Simulation summary

nitrogen dioxide (NO2) [P-1], at 1.5 GPa by HSE06+BSE -> binding energy of the lowest zero-momentum exciton 3.578 eV
AlCu6Ti [Pmm2] by EAM (force field) (remark: doubtful: it relaxed to a cell whose proportions differ from the given one's by over 8%; without LO-TO splitting) -> highest Γ-point phonon frequency 291 1/cm
SnCdS [P3m1], -1.2% biaxial strain in the (0001) plane by DFT-r2SCAN -> density of states N(E) averaged over approximately EF ± 0.2 eV 0.316 states/eV per atom, ⟨vF⟩ 7.693 10⁵ m/s, strain energy per atom 1.270 meV/atom, average in-plane normal stress (+ tensile, − compressive) -0.722 GPa
zinc telluride (ZnTe) [R-3m] by r2SCAN+D3(BJ) -> bulk elastic modulus 26 GPa [measured: ZnTe (zincblende, F-43m): bulk modulus = 51 GPa]
Hf2TiWAlN5 [Imm2], -2% uniaxial strain along [010] by DFT-r2SCAN -> V/N 10.1 A^3/atom
LiBi4Ta3O14 [C2/c] by DFT-r2SCAN -> ρ_calc 8.954 g/cm^3, mean nearest-neighbour distance 2.009 angstrom, lattice constant a 13.06 angstrom, cell length b 7.628 angstrom, c 12.23 angstrom, β angle of the conventional unit cell 101.6 deg [measured: a = 13.016, b = 7.583, c = 12.226 Å (diffraction, on the paper's own axes)]
ZnBePb2Se4 [Pmmm] by DFT-r2SCAN -> V/N 24.2 A^3/atom
Ti3Te2Se [R32] by optPBE-vdW -> lowest zone-center optical phonon frequency (negative if imaginary) 119.1 1/cm
FeLu2LiO6 [R-3], spins 120° spiral by r2SCANh -> largest local magnetic moment (spin contribution) 2.552 μ_B, relative energy ΔE (FM start = 0) -5.966 meV per Fe atom
InB2As3 [P6_3/m] by SOGGA -> density of states N(E) averaged over approximately EF ± 0.4 eV 0.158 states/eV per atom
scandium oxychloride (ScOCl) [Pmmn] by rev-vdW-DF2 (remark: doubtful) -> electron band mass 1.79 mₑ
KrF3 [P2_1/c] by DD-RSH-CAM -> computed minimum direct band gap 8.252 eV
C12H4I4O2S4 [P-1] by r2SCAN+rVV10 (remark: doubtful) -> shortest bond length from O to its first coordination sphere 1.239 angstrom, longest O–neighbour distance in the first coordination sphere 1.239 angstrom
niobium phosphide (NbP) [I4_1md] by DFT-PBEsol -> bulk elastic modulus 203 GPa [measured: bulk modulus = 207 GPa (synchrotron XRD in a diamond anvil cell)]
C6N6O3 [P21], +2.25% biaxial strain in the (001) plane by rVV10 (remark: doubtful: the cell isn't fully relaxed) -> V/N 13.0 A^3/atom
Hg4PbSe2Te3 [C2/m] by DFT-r2SCAN -> density of states N(E) averaged over approximately EF ± 0.2 eV 0.332 states/eV per atom